Computed values

EuVO₄ (I4₁/amd), geometry optimized with r2SCAN | r²SCANh | calculated band gap 2.25 eV
GdSi (Pnma) | r²SCAN+D3 | lattice constant a 7.912 Å | lattice constant b 3.849 Å | lattice constant c 5.752 Å [measured: a = 7.973, b = 3.858, c = 5.753 Å (diffraction, on the paper's own axes)]
rock-salt LaSb (Fm-3m) | revPBE | volume 35.8 Å³ per atom [measured: volume = 34.35 Å³/atom (diffraction)]
rock-salt EuSe (Fm-3m) | PBEsol | spin moment of Eu 6.71 μB [measured: ordered moment = 6.96 μB (NaCl type, for Eu, extrapolated to 0 K)]
Ti2AlC MAX phase (P63/mmc) | r²SCAN+D4 | net moment 0.00 μB per atom
BaGd2CuO5 (Pnma) | HSE06+D3 | static permittivity 17.9 [measured: static permittivity = 16 (at 11.05 GHz)]
Nb₅Ge₃ (I4/mcm) | HSE06+D3 | net moment 0.00 μB per atom
trigonal Se (P3221) | BLYP (remark: it relaxed far from the starting structure; of the electrons alone, at long wavelengths) | refractive index 1.47 | birefringence 0.723 [measured: refractive index = 3 (trigonal, single crystal, at 589 nm, in the basal plane), size of the birefringence = 1.04 (trigonal)]
Na3WO4Cl (P4/nmm) | r²SCAN+D3 | calculated least direct gap 5.35 eV
CsYHgSe₃ (Cmcm), structure relaxed with r2SCAN+rVV10 | G₀W₀@HSE06 | calculated least direct gap 3.00 eV [measured: band gap = 2.54 eV (single crystal, (001) face, single-crystal optical absorption)]
NdPt₂ (Fd-3m) | revPBE | lattice constant a 7.845 Å [measured: a = 7.694 Å (C15 Cu2Mg type)]
β-MnB | r²SCANh | volume 8.4 Å³ per atom [measured: volume = 8.58 Å³/atom (diffraction)]
orthorhombic ZnSb (Pbca) | HSE06 | volume 24.7 Å³ per atom [measured: volume = 24.41 Å³/atom (diffraction)]
hexagonal perovskite Ba₅Ta₄O₁₅ | r²SCAN0 | static permittivity 34.9 [measured: static permittivity = 28 (ceramic, at 5.55 GHz)]
Na₇Co₂O₆ (C2/c) | revPBE (remark: in its own antiferromagnetic order) | net moment 0.00 μB per atom
beta-PdH | r²SCAN+D4 | isotropic shear modulus 49.3 GPa | isotropic Young's modulus 137 GPa | isotropic Poisson's ratio 0.387 | elastic constant C11 240 GPa | elastic constant C12 183 GPa | elastic constant C13 183 GPa
cubic PbF₂ | HSE06+D3 | isotropic shear modulus 25.2 GPa | isotropic Young's modulus 68.0 GPa | isotropic Poisson's ratio 0.351 | elastic constant C11 113 GPa | elastic constant C12 57.5 GPa | elastic constant C13 57.5 GPa [measured: shear modulus = 22.43 GPa (fluorite, single crystal, 298 K, Hill average of single-crystal constants, resonance), Young's modulus = 60.6 GPa (β), Poisson's ratio = 0.334 (fluorite, 298 K, Hill average of single-crystal elastic constants, resonance), C11 = 88.8 GPa (fluorite, single crystal), C12 = 46.63 GPa (cubic, single crystal, 298 K)]
zinc-blende GaP (F-43m) | revTPSS | calculated band gap 1.56 eV [measured: band gap = 2.25 eV (zincblende, indirect)]
CrB-type ZrPd | PBE | lattice constant a 3.373 Å | lattice constant b 10.419 Å | lattice constant c 4.384 Å
AgBiP₂Se₆ (R-3) | HSE06 | energy of formation -0.25 eV per atom
rock-salt AgCl (Fm-3m) | HSE06+D3 | volume 20.7 Å³ per atom [measured: volume = 21.33 Å³/atom (diffraction)]
L21 Ni₂MnGa | MS2 | energy of formation -0.34 eV per atom [measured: formation enthalpy = -119.2 kJ/mol (298 K, direct reaction calorimetry)]
Ti₂AlN (P6₃/mmc) | AM05 | longitudinal speed of sound 8.71 km/s | transverse speed of sound 5.35 km/s | Debye temperature 750 K [measured: longitudinal speed of sound = 8.7 km/s (polycrystal, ultrasonic pulse echo), transverse speed of sound = 5328 m/s, or 5.328 km/s (211 MAX phase), Debye temperature = 740 K (211 MAX phase, from elastic constants)]
heazlewoodite (Ni₃S₂) | LAK | longitudinal speed of sound 5.76 km/s | transverse speed of sound 3.13 km/s | Debye temperature 430 K
ferroelectric LiTaO3 (R3c), on the r2SCAN structure | QSGW with the vertex | calculated least direct gap 6.66 eV [measured: smallest direct gap = 4.9 eV (298 K)]
HgCr2Se4 (Fd-3m) | MS2 | longitudinal speed of sound 4.12 km/s | transverse speed of sound 2.06 km/s | Debye temperature 242 K [measured: Debye temperature = 540 K (spinel, high temperature range)]
YbCl₂ (Pbca) | PBEsol | energy of formation -2.32 eV per atom [measured: formation enthalpy = -191.1 kcal/mol (298 K)]
scheelite-type SrWO₄ | r2SCAN | energy of formation -2.87 eV per atom [measured: formation enthalpy = -1639.7 kJ/mol (tetragonal, 298 K)]
AuI (P42/ncm) | vdW-DF-cx | volume 31.0 Å³ per atom [measured: volume = 32.48 Å³/atom (diffraction)]
scacchite (MnCl₂) (R-3m) | PBEsol | energy of formation -1.04 eV per atom [measured: formation enthalpy = -481.4 kJ/mol (298 K, quoted from the National Bureau of Standards tables)]
LiH (Fm-3m), on the r2SCAN structure | r²SCAN with independent particles and HSE06's gap, where absorption reaches 1 per μm | calculated optical gap 3.97 eV
antifluorite Be₂C | PBE+D3 | volume 6.5 Å³ per atom [measured: volume = 6.77 Å³/atom (diffraction)]